DFT results

Ba5CaSr3Mg3 (Cmm2) by r²SCAN → density 2.959 g/cm³, mean distance to the nearest neighbour 3.804 Å, lattice constant a 6.169 Å, lattice constant b 18.53 Å, lattice constant c 10.43 Å, mean distance from Ba to its 13 nearest neighbours 4.174 Å
Al3InN2PAs (P1) by r²SCAN → density 4.215 g/cm³, mean distance to the nearest neighbour 2.079 Å, lattice constant a 5.052 Å, lattice constant b 5.195 Å, lattice constant c 6.038 Å, mean distance from In to its 2 nearest neighbours 2.245 Å
Cd3Be3S5Te (P3m1) by r²SCAN → density 4.301 g/cm³, mean distance to the nearest neighbour 2.283 Å, lattice constant a 3.839 Å, lattice constant c 19.73 Å, mean distance from the Be site to its 4 nearest neighbours 2.247 Å
CuMgZnAlTe4 (I-4) by r²SCAN → density 4.905 g/cm³, mean distance to the nearest neighbour 2.638 Å, lattice constant a 6.170 Å, lattice constant c 12.28 Å, mean distance from Zn to its 4 nearest neighbours 2.650 Å, mean distance from Mg to its 4 nearest neighbours 2.776 Å
HfSnS4 (C2/c) by r²SCAN+rVV10 → density 5.120 g/cm³, mean distance to the nearest neighbour 2.528 Å, lattice constant a 11.90 Å, lattice constant b 7.349 Å, lattice constant c 6.311 Å, β of the conventional cell 90.77 °
LaSnSbSe6 (P312) by r²SCAN → density 5.350 g/cm³, mean distance to the nearest neighbour 2.710 Å, lattice constant a 6.791 Å, lattice constant c 6.631 Å, mean distance from the Se site to its 2 nearest neighbours 2.674 Å
VGeS4 (I41md) by r²SCAN → density 3.668 g/cm³, mean distance to the nearest neighbour 2.286 Å, lattice constant a 8.058 Å, lattice constant c 7.023 Å, mean distance from V to its 6 nearest neighbours 2.340 Å, mean distance from Ge to its 6 nearest neighbours 2.435 Å
Nb4TaTi3Si4 (C2/m) by r²SCAN → density 7.012 g/cm³, mean distance to the nearest neighbour 2.631 Å, lattice constant a 5.171 Å, lattice constant b 14.32 Å, lattice constant c 5.172 Å, β of the conventional cell 90.72 °
WMoPt2 (P4/mmm) by GGA-PBEsol → density 18.52 g/cm³, mean distance to the nearest neighbour 2.708 Å, lattice constant a 2.708 Å, lattice constant c 8.190 Å, mean distance from the Pt site to its 12 nearest neighbours 2.772 Å
K2CsOBr (P4/mmm) by GGA-PBEsol → density 3.254 g/cm³, mean distance to the nearest neighbour 2.878 Å, lattice constant a 5.213 Å
Fr2BaSrF6 (Fm-3m) by r²SCAN → density 5.451 g/cm³, mean distance to the nearest neighbour 2.621 Å, lattice constant a 9.853 Å, mean distance from Sr to its 6 nearest neighbours 2.386 Å, mean distance from Ba to its 6 nearest neighbours 2.540 Å
La3Ag (P4/mmm) by r²SCAN → density 6.830 g/cm³, mean distance to the nearest neighbour 3.389 Å, lattice constant a 3.803 Å, lattice constant c 8.818 Å, mean distance from the Ag site to its 8 nearest neighbours 3.293 Å
In7AlN8 (P3m1) by r²SCAN → density 6.550 g/cm³, mean distance to the nearest neighbour 2.105 Å, lattice constant a 3.490 Å, lattice constant c 22.66 Å, mean distance from the In site to its 4 nearest neighbours 2.150 Å
CdPb2Sn2Te5 (Imm2) by r²SCAN → density 7.163 g/cm³, mean distance to the nearest neighbour 3.133 Å, lattice constant a 4.507 Å, lattice constant b 6.418 Å, lattice constant c 22.48 Å, mean distance from the Cd site to its 6 nearest neighbours 3.113 Å
Ti3PtS4Se2Te2 (P1) by rVV10 → density 5.388 g/cm³, mean distance to the nearest neighbour 2.469 Å, lattice constant a 6.191 Å, lattice constant b 7.101 Å, lattice constant c 7.123 Å, mean distance from the Ti site to its 6 nearest neighbours 2.574 Å
CaPdAgGa (R3m) by r²SCAN → density 6.426 g/cm³, mean distance to the nearest neighbour 2.713 Å, lattice constant a 4.437 Å, mean distance from the Ag site to its 10 nearest neighbours 2.912 Å
SrLuCuS3 (Cmcm) by HSE → density 5.498 g/cm³, mean distance to the nearest neighbour 2.506 Å, lattice constant a 3.906 Å, lattice constant b 13.00 Å, lattice constant c 10.05 Å, mean distance from S to its nearest neighbour 2.343 Å [measured: a = 3.911, b = 12.95, c = 10.021 Å (powder XRD, on the paper's own axes)]
Mg3ZnSe2Te2 (R3m) by r²SCAN → density 3.994 g/cm³, mean distance to the nearest neighbour 2.609 Å, lattice constant a 4.326 Å, lattice constant c 42.44 Å, mean distance from the Mg site to its 4 nearest neighbours 2.653 Å
LiAgAl2Te4 (I-42m) by HSE → density 4.680 g/cm³, mean distance to the nearest neighbour 2.671 Å, lattice constant a 6.050 Å, lattice constant c 13.17 Å, mean distance from Te to its 4 nearest neighbours 2.700 Å
Mg2Cd2Zn2Te5Se (Pm) by r²SCAN → density 4.964 g/cm³, mean distance to the nearest neighbour 2.671 Å, lattice constant a 7.695 Å, lattice constant b 4.444 Å, lattice constant c 11.26 Å, β of the conventional cell 103.1 °
Cd4TeSe3 (P-43m) by GGA-PBEsol → density 5.690 g/cm³, mean distance to the nearest neighbour 2.667 Å, lattice constant a 6.194 Å, mean distance from Te to its 4 nearest neighbours 2.777 Å, mean distance from Se to its 4 nearest neighbours 2.652 Å
La2GaSi (Pmc21) by r²SCAN → density 5.802 g/cm³, mean distance to the nearest neighbour 2.888 Å, lattice constant a 4.137 Å, lattice constant b 6.090 Å, lattice constant c 8.532 Å, mean distance from the Ga site to its 2 nearest neighbours 2.582 Å
Sn2SiGe2 (R3m) by r²SCAN → density 5.068 g/cm³, mean distance to the nearest neighbour 2.521 Å, lattice constant a 4.237 Å, lattice constant c 51.94 Å, mean distance from Si to its 4 nearest neighbours 2.528 Å, mean distance from Ge to its 4 nearest neighbours 2.581 Å
Ti2W2CN (Imm2) by r²SCAN → density 11.04 g/cm³, mean distance to the nearest neighbour 2.050 Å, lattice constant a 4.215 Å, lattice constant b 4.333 Å, lattice constant c 8.062 Å, mean distance from the W site to its 3 nearest neighbours 2.146 Å